| Crystal | Space group | Case | observed | Theory | Remark | Result |
|---|---|---|---|---|---|---|
| Cd2SeTe | R3m | - | - | HSE06@PBE | - | computed band gap 0.90 eV |
| cubic perovskite MnKF3 | - | - | - | r²SCAN | - | net magnetic moment 0.00 μB/atom |
| orthorhombic Ti2ZrHfN4 | Pmmm | (010)-plane biaxial strain: -0.8% | - | SevenNet-l3i5 (machine-learned potential) | - | energy relative to the unstrained cell 2.375 meV/atom; mean in-plane stress, positive in tension -4.415 GPa |
| monoclinic Al3TiN4 | Pm | - | - | PBEsol | - | net magnetic moment 0.12 μB/atom |
| orthorhombic CuLiO | Cmme | - | CuLiO (I4/mmm): volume 11.50 Å³/atom (diffraction) | PBEsol | - | volume 12.1 Å³/atom |
| tetragonal RuTiBa2O6 | P4/mmm | - | - | PBE | doubtful | spin polarisation near the Fermi level 22.12 %; largest spin moment on one atom 0.472 μB |
| RhNiAl2 | P4/mmm | - | - | WC | - | density of states within about 0.2 eV of the Fermi level 0.544 states/eV per atom; mean Fermi velocity 5.023 10⁵ m/s |
| wurtzite GaSb | P63mc | -1% biaxial strain in the (10-10) plane | GaSb (F-43m): highest zone-centre phonon 226 cm⁻¹ (by Raman scattering, on a bulk sample) | PET-OMAD-S (machine-learned potential) | without LO-TO splitting | highest zone-center phonon frequency 218 cm-1 |
| K2MnF6 | Fm-3m | - | - | HSE06 | - | largest spin moment on one atom 2.890 μB |
| pyrite-type GeO2 | - | at a pressure of 12 GPa | GeO2 (rutile, P42/mnm) at ambient pressure: band gap 4.68 eV | PBE | - | computed smallest direct gap 1.726 eV |
| ZrNbC2 | P4/mmm | - | Zr0.5Nb0.5C (alloy, Fm-3m): Young's modulus 451 GPa (before irradiation) | PBE | - | density of states within about 0.2 eV of the Fermi level 0.318 states/eV per atom; mean Fermi velocity 6.609 10⁵ m/s; shear modulus (Hill average) 190.3 GPa; Young's modulus (Hill average) 458.9 GPa; elastic constant C11 494.9 GPa; elastic constant C12 166.7 GPa |
| trigonal Mo2WS4Se2 | P3m1 | +0.75% [1-100] uniaxial strain | - | rev-vdW-DF2 | - | mean transverse strain -0.180 % |
| orthorhombic In2ScYN4 | Pmmm | +1% [001] uniaxial strain | - | PBEsol | - | lowest optical phonon at the zone centre (negative if imaginary) 102.9 cm⁻¹ |
| YLu2ScO6 | R3 | +0.5% biaxial strain in the (11-20) plane | - | r²SCAN | - | lattice constant a 5.669 Å; lattice constant c 15.54 Å; density 6.704 g/cm³; mean distance to the nearest neighbour 2.155 Å; shortest distance from Y to its first shell of neighbours 2.190 Å; longest distance from Y to its first shell of neighbours 2.425 Å |
| NaBiO2 | R-3m | - | - | MACE-MPA-0 (machine-learned potential) | - | lowest optical phonon at the zone centre (negative if imaginary) -46.83 cm⁻¹ |
| monoclinic ZnSn3O4 | Cm | - | - | HSE06@PBE | - | computed band gap 2.09 eV |